Calculated properties

compound & symmetry & case & theory & remark & formation enthalpy [eV/atom] & measured \\
\hline
zinc tin bromide ZnSnBr$_6$ & R3, No. 146 & - & PET-OMAD-S+D3(BJ) (machine-learned potential) & - & -0.99 & - \\
palladium platinum germanide Pd$_5$PtGe$_3$ & Amm2, No. 38 & - & PET-OMAD-S (machine-learned potential) & - & -0.57 & - \\
α-lithium metaaluminate & R$\bar{3}$m, No. 166 & - & r²SCAN & doubtful: it includes the strain energy of another functional's geometry & -3.03 & LiAlO2 (γ, P41212): formation enthalpy -1188.7 kJ/mol, or -3.0799 eV/atom (298.15 K, solution calorimetry) \\
lead zirconate titanate 50/50 & Pmm2, No. 25 & - & r²SCAN & doubtful: it includes the strain energy of another functional's geometry & -2.68 & - \\
Nb$_2$TaZrHfN$_5$ & Imm2, No. 44 & - & SevenNet-0 (machine-learned potential) & - & -1.28 & - \\
Sn2SiGe3N8 & Pm & - & PET-MAD-S 1.6 (machine-learned potential) & - & -0.13 & - \\
niobium(IV) selenide & P6$_3$/mmc, No. 194 & - & LDA & doubtful: it includes the strain energy of another functional's geometry & -0.89 & - \\
In$_3$PAsSb & Cm, No. 8 & - & PBE & - & -0.19 & - \\
CaCu5-type LaNi5 & P6/mmm & - & optB86b-vdW & - & -0.30 & formation enthalpy -158.9 kJ/mol (CaCu5 type) \\
Sn4S6TeSe & R3m & - & PBE+D3(BJ) & - & -0.45 & - \\
zinc-blende CdS & F-43m & - & LDA & doubtful: it includes the strain energy of another functional's geometry & -0.65 & formation enthalpy -147.6 kJ/mol (powder, 298 K, oxide melt drop solution calorimetry) \\
WMoO6 & P4/n & - & PBE & doubtful: it includes the strain energy of another functional's geometry & -2.02 & - \\
MoSSe & P$\bar{3}$m1, No. 164 & - & r2SCAN+rVV10 & doubtful: it includes the strain energy of another functional's geometry & -0.89 & - \\
AlBN$_2$ & R3m, No. 160 & - & revPBE & doubtful: it includes the strain energy of another functional's geometry & -0.78 & - \\
rock-salt cadmium monoxide & - & - & AM05 & doubtful: it includes the strain energy of another functional's geometry & -1.07 & formation enthalpy -258.4 kJ/mol (298 K, Kubaschewski thermochemical tables) \\
InGaAl2O6 & Cm & - & revPBE & - & -2.13 & - \\
Na3Bi & Fm-3m & - & PBE & doubtful: it includes the strain energy of another functional's geometry & -0.35 & Na3Bi (P63/mmc): formation enthalpy -190.5 kJ/mol, or -0.4936 eV/atom \\
wurtzite zinc(II) sulfide & P6$_3$mc, No. 186 & - & r²SCAN & - & -0.98 & ZnS (sphalerite, F-43m): formation enthalpy -205.98 kJ/mol (298.15 K) \\
BiSnSbTe$_4$ & R3m, No. 160 & two-dimensional (2D) nanosheet, 1 layer & optB88-vdW & - & -0.17 & - \\
tantalum molybdenum sulfide TaMoS$_4$ & Pm, No. 6 & two-dimensional (2D) nanosheet, 1 layer & PBE+D3(BJ) & - & -0.97 & - \\
monoclinic strontium chromate(VI) & - & - & PBEsol & - & -2.47 & formation enthalpy -1435 kJ/mol (monoclinic) \\
Pb$_3$SnSSe$_2$Te & Pmmm, No. 47 & - & PET-OMat-S (machine-learned potential) & - & -0.48 & - \\
TiGeSi & C2/c, No. 15 & - & r2SCAN+rVV10 & doubtful: it includes the strain energy of another functional's geometry & -0.46 & - \\
tantalum tungsten molybdenum phosphide TaWMoP$_3$ & Amm2, No. 38 & - & PET-MAD-S 1.6 (machine-learned potential) & - & -0.69 & - \\